DFT results

Compound, Space group, System, Functional, Remark, Result, lab value
C15 HfZn2, Fd-3m, "neutral Hf-on-Zn antisite, 24-atom cell, Zn-rich", DFT-PBEsol, -, formation energy 1.4 eV, -
TaWAs2, "Pmm2, No. 25", "Nb incorporated on the Ta sublattice, 25% Nb", DFT-PBEsol, -, DOS within ~0.4 eV of EF 0.408 states/eV per atom, -
Ag10P2S8I3Cl, "Cm, No. 8", -, MACE-MPA-0 (machine-learned potential), -, average volume per atom 25 Å^3/atom, -
Nb2Se3, "P-1, No. 2", "neutral Se interstitial, 30-atom cell", DFT-r2SCAN, -, DOS within ~0.4 eV of EF 0.396 states/eV per atom, -
BiSbSe3, "R3m, No. 160", "two-dimensional crystal, 1 layer", DFT (LDA), -, electron affinity 5.0 eV, -
GeSiO4, Cmmm, "(100) surface, 6.1 Å film", DFT-r2SCAN, -, average nearest-neighbor distance 1.735 Å; geometric slab thickness excluding atomic radii 5.772 Å; shortest nearest-neighbor distance 1.654 Å, -
AlNbN2, R-3m, "(11-20) surface, 7.2 Å film", DFT-r2SCAN, -, DOS within ~0.2 eV of EF 0.306 states/eV per atom, -
In2TeSe, -, two-dimensional crystal, DFT-r2SCAN, -, calculated bandgap 1.8 eV, -
HfTi3O8, "Amm2, No. 38", -, PBE+U, doubtful, average electron effective mass 1.81 m_0, -
Mo2CoS4, C2/m, "(100) surface, 11.3 Å film", DFT-PBE, -, surface energy 2.3 J/m², -
YIn2N3, "Cmcm, No. 63", -, DFT-r2SCAN, -, average electron effective mass 0.24 m_0, -
Bi2Sb2SeTe5, -, "I substituting for Te (next to 1 Bi and 2 Sb) in a sheet, 20% I", DFT-PBE, doubtful, vacuum work function 4.4 eV, -
Hg2AsI, "R3m, No. 160", "(11-20) surface plane, 6.7 Å film", DFT-PBEsol, -, calculated lowest direct band-gap energy E_dir 1.574 eV, -
ScInAl2N4, "R-3m, No. 166", "(11-20) surface plane, 4.6 Å film", rev-vdW-DF2, -, vacuum work function 4.7 eV, -
AlGa3N4, "P-43m, No. 215", -, DFT-PBEsol, -, shear sound speed (polycrystalline) 4.472 km s⁻¹; Debye characteristic temperature from elastic data 662.7 K, -
Ge3Si2C, Imm2, -, DFT (LDA), -, a 3.647 Å; lattice parameter b 10.91 Å; unit-cell edge length c 5.159 Å; ρ 4.628 g cm⁻³; average nearest-neighbor distance 2.069 Å; shortest nearest-neighbor distance 1.874 Å, -
FeCo2Ni3Pd2, "Pm, No. 6", -, vdW-DF-cx, -, net spin moment 1.1 μB per atom, -
Al3GaP4, "P-43m, No. 215", -, r2SCAN+SOC, -, average volume per atom 20 Å^3/atom, -
Sc3CuAu2Si3, "Amm2, No. 38", -, DFT-r2SCAN, doubtful: it includes the strain energy of another functional's geometry, ΔEf -0.8 eV atom⁻¹, -
TiSSe, -, two-dimensional crystal, DFT-PBEsol, -, a 3.413 Å; thickness d from the bottommost to the topmost atom 2.971 Å, -
MnPS3, C2/m, "sheet, 2 layers", DFT (LDA), not the ground state, vacuum work function 5.4 eV, "MnPS3 (layered MPS3 structure, C2/m): work function 5.45 eV (few layers, 13 layers, (001) face, ARPES secondary electron cutoff)"
In2Al2PAs3, Cm, "(010) surface, 8.2 Å film", PET-MAD-S 1.6 (machine-learned potential), -, surface energy 0.7 J/m², -
ZrTi3N4, "C2/m, No. 12", -, DFT-r2SCAN, doubtful: it includes the strain energy of another functional's geometry, ΔEf -1.9 eV atom⁻¹, -
Sc2InGaAl2N6, Amm2, -, DFT (LDA), doubtful: it includes the strain energy of another functional's geometry, ΔEf -1.5 eV atom⁻¹, -
LaTiAl4, "P6/mmm, No. 191", "(11-20) surface plane, 6.7 Å film", PET-OMAD-S (machine-learned potential), -, surface energy 1.0 J/m², -
AlGa3H12, "R-3m, No. 166", -, DFT-PBEsol, -, ρ 2.143 g cm⁻³; average nearest-neighbor distance 1.735 Å; a 6.481 Å; unit-cell edge length c 15.87 Å; mean separation ⟨d⟩ between aluminum and its 6 closest neighbors 1.740 Å; mean separation ⟨d⟩ between gallium and its 6 closest neighbors 1.734 Å, -
InAlGa2P4, "Cm, No. 8", "(010) surface plane, 9.9 Å film", HSE06@PBE, -, electron affinity 3.7 eV, -
AlIn3Ga2P2Sb4, "C2, No. 5", -, r2SCAN+rVV10, doubtful: it includes the strain energy of another functional's geometry, ΔEf -0.2 eV atom⁻¹, -
NiAg, "P-6m2, No. 187", -, EAM (force field), -, average volume per atom 15 Å^3/atom, -
GeSiS3O, "P1, No. 1", -, PBE+D3(BJ), doubtful: it includes the strain energy of another functional's geometry, ΔH_mix relative to GeSiO4 (I-4) and GeSiS4 (I-4) 47.90 meV per atom, -
PbSbAsO6, "P312, No. 149", "(11-20) surface plane, 7.7 Å film", DFT (LDA), -, ionisation energy 7.5 eV, -
BiSbSTe2, -, two-dimensional crystal, DFT-r2SCAN, -, electron affinity 4.4 eV, -